First-principles data

FeNbTe4 (Pm), -3% biaxial strain in the (001) plane / rev-vdW-DF2 / mean atomic volume 23.8 Å³ per atom
InAlN2 (Pna21) / r²SCAN / ΔEf -0.90 eV per atom
SnSiGe2 (Cm), uniaxial [100] strain of +2%, laterally clamped / GFN1-xTB (tight binding) / total energy per atom referenced to zero strain 3.639 meV atom⁻¹ / applied uniaxial stress (σ > 0 for tension) 2.254 GPa
Si / revTPSS (remark: without LO-TO splitting) / top zone-centre optical mode 510 cm^-1 [expt.: highest zone-centre phonon 15.56 THz (diamond, Raman spectroscopy)]
HfTi5C3N3 (Pm), +1.5% shear strain between [001] and [010] / PW91 / DOS within ~0.4 eV of EF 0.323 states/eV per atom
hexagonal-diamond Ge, +1.2% (0001) biaxial strain / GFN1-xTB (tight binding) / mean atomic volume 24.8 Å³ per atom [expt.: unstrained Ge (Fd-3m): volume 22.63 Å³/atom (298 K, diffraction)]
ZrNbCN (R3m), +1% (0001) biaxial strain / MS2 / DOS within ~0.2 eV of EF 0.330 states/eV per atom / mean Fermi velocity ⟨vF⟩ 6.791 10⁵ m/s
Sn3CdO4 (Amm2) / PBE / theoretical E_gap 0.00 eV
AgCuIn (P3m1) / r2SCAN+rVV10 / theoretical E_gap 0.00 eV
CuScSiO4 (I212121), at 3 GPa / rSCAN / average electron effective mass 0.68 mₑ
Pd5NiTe6 (P-3m1) / LDA / mean atomic volume 20.1 Å³ per atom
Y2RhZn (P4/mmm), -3% (001) biaxial strain / WC (remark: doubtful) / mean Fermi velocity ⟨vF⟩ 3.503 10⁵ m/s / total energy per atom referenced to zero strain 14.53 meV atom⁻¹
TaNbO5 (Pm) / PBEsol / distance from tantalum to the closest atom in its first coordination shell 1.928 Å / longest Ta bond length in the first coordination shell 2.161 Å
InAl2Sb3 (P3m1) / LDA / theoretical E_gap 0.51 eV
Ni3B (Pnma), at 3 GPa / r²SCAN / cell length a 5.134 Å / unit-cell parameter b 6.530 Å / unit-cell parameter c 4.321 Å / ρ 8.569 g/cc / mean distance to the closest neighbouring atom 2.003 Å / distance from nickel to the closest atom in its first coordination shell 2.003 Å [expt.: Ni3B (Pnma): a = 5.227, b = 6.613, c = 4.39 Å (powder XRD, on the paper's own axes); Ni3B (Pnma) at ambient pressure: density 8.17 g/cm³ (298 K)]
NaLiNb2O6 (R3), -1.6% biaxial strain in the (11-20) plane / revPBE / average electron effective mass 1.03 mₑ
BaCaFe2O6 (P4/mmm) / SevenNet-l3i5 (machine-learned potential) (remark: without LO-TO splitting) / top zone-centre optical mode 471 cm^-1
MgSiP2 (Pna21) / PBEsol / mean atomic volume 20.8 Å³ per atom [expt.: MgSiP2 (I-42d): volume 20.65 Å³/atom (diffraction)]
cubic Na3SbSe4 (I-43m) / MS2 / theoretical smallest valence-to-conduction band gap at the same k-point 1.415 eV
cubic BaRuO3 / revTPSS (remark: doubtful) / mean atomic volume 13.1 Å³ per atom [expt.: BaRuO3 (R-3m): volume 13.78 Å³/atom (diffraction)]
Ta3WS8 (Cmmm) / WC (remark: doubtful: it includes the strain energy of another functional's geometry) / ΔEf -0.83 eV per atom
TiTa3Co8 (P-4m2), -3% biaxial strain in the (001) plane / PBEsol / cell length a 4.537 Å / unit-cell parameter c 6.809 Å / ρ 12.58 g/cc / mean distance to the closest neighbouring atom 2.398 Å / distance from titanium to the closest atom in its first coordination shell 2.671 Å / longest Ti bond length in the first coordination shell 2.813 Å
Ga4P3F3 (C2) / PBE / average electron effective mass 0.13 mₑ
AgGaOS (P3m1), at 2.5 GPa / PBEsol / cell length a 3.303 Å / unit-cell parameter c 6.691 Å / ρ 5.927 g/cc / mean distance to the closest neighbouring atom 2.126 Å / distance from silver to the closest atom in its first coordination shell 2.298 Å / longest Ag bond length in the first coordination shell 2.483 Å
Ba2ZrTiO6 (P4/mmm), +2.4% biaxial strain in the (001) plane / PBE / mean atomic volume 14.5 Å³ per atom
AgCuCl2 (P3m1), +2.4% (0001) biaxial strain / GFN1-xTB (tight binding) (remark: without LO-TO splitting) / top zone-centre optical mode 253 cm^-1
RuFeBr6, 2D slab, in-plane εxx = εyy = -1.6% / PBE / DOS within ~0.2 eV of EF 1.171 states/eV per atom / spin polarization ratio near the Fermi energy 0.12 % / highest spin moment of any atom 3.503 Bohr magnetons
cubic HgF2, under 2.5 GPa pressure / PBE / theoretical smallest valence-to-conduction band gap at the same k-point 0.923 eV
Ag3Cl2F (I4/mmm) / PBEsol / theoretical E_gap 0.47 eV
VO2 (Pmc21), +3% (001) biaxial strain / PBE (remark: not the ground state) / cell length a 3.076 Å / unit-cell parameter b 4.541 Å / unit-cell parameter c 9.614 Å / ρ 4.102 g/cc / mean distance to the closest neighbouring atom 1.841 Å / distance from vanadium to the closest atom in its first coordination shell 1.790 Å [expt.: unstrained VO2 (P21/c): density 4.654 g/cm³]
cubic AlP, +2.4% (110) biaxial strain, out-of-plane dimension fixed / PET-MAD-S 1.6 (machine-learned potential) / softest optical mode frequency at q = 0 (negative if unstable) 404.5 cm^-1
PbBi2S2Te2 (R-3m) / rVV10 / theoretical E_gap 0.28 eV